DFT (LDA) run on InAgTi2O6 [I-42m] finished: mean atomic volume = 10.7 A^3/atom
HSE06@PBE run on In3GaO6 [R3], -3% biaxial strain in the (0001) plane, other dimensions held finished: computed band gap = 3.40 eV
r2SCAN+rVV10 run on Ge3C [P-3m1] finished: electronic density of states near the Fermi level (within about 0.2 eV) = 0.263 states/eV per atom
HSE06@PBE run on ordered Ge0.5Si0.5C [P-4m2], -1.5% biaxial strain in the (001) plane finished: computed band gap = 2.23 eV
DFT-r2SCAN run on palladium antimonide [P63/mmc], started as wurtzite finished: mean atomic volume = 24.6 A^3/atom
DFT-PBEsol run on wurtzite indium(III) arsenide (remark: doubtful) finished: density = 5.576 g/cm³; vs observed: InAs (cubic, F-43m): density = 5.67 g/cm³ (298 K)
DFT-PBEsol run on 2H-BaMnO3 [P63/mmc], -1.5% biaxial strain in the (0001) plane finished: ε⊥ (normal to the (0001) plane) = 0.309 %
MACE-MPA-0 (machine-learned potential) run on nickel monosilicide [P63/mmc], started as NiAs type finished: E_form = -0.40 eV atom⁻¹; vs observed: NiSi (Pnma): formation enthalpy = -20.5 kcal/mol, or -0.444 eV/atom (298 K, listed as formation energy)
rev-vdW-DF2 run on V4C3Si [P63/mmc] (remark: doubtful: it includes the strain energy of another functional's geometry) finished: E_form = -0.56 eV atom⁻¹
DFT-PBE run on Na2OsO4 [P-62m], -3.6% biaxial strain in the (0001) plane finished: strain energy = 13.70 meV atom⁻¹, ⟨σ∥⟩ (tension positive) = -4.908 GPa
DFT-PBEsol run on CaSrRu2O6 [Fm-3m] finished: mean atomic volume = 11.7 A^3/atom
DFT-PBEsol run on BeS2 [Cccm], +4.5% biaxial strain in the (001) plane (remark: without LO-TO splitting) finished: ω_max(Γ) = 694 cm^-1
SevenNet-0 (machine-learned potential) run on Hf3Mo2CrN6 [P3m1] (remark: not the ground state) finished: mean atomic volume = 10.7 A^3/atom
DFT-PBEsol run on Pb3HfTi2O9 [P-3m1] finished: mean atomic volume = 12.7 A^3/atom
DFT-r2SCAN run on MgSnGe2N4 [Cm], at 20 GPa finished: longest Mg–neighbour distance in the first coordination sphere = 2.109 angstrom, ΔV/V0 = -12.78 %
revTPSS run on cubic perovskite PbSnO3 [Pm-3m] finished: computed minimum direct band gap = 2.845 eV; vs observed: PbSnO3 (Fd-3m): band gap = 2.8 eV (powder, UV-vis diffuse reflectance)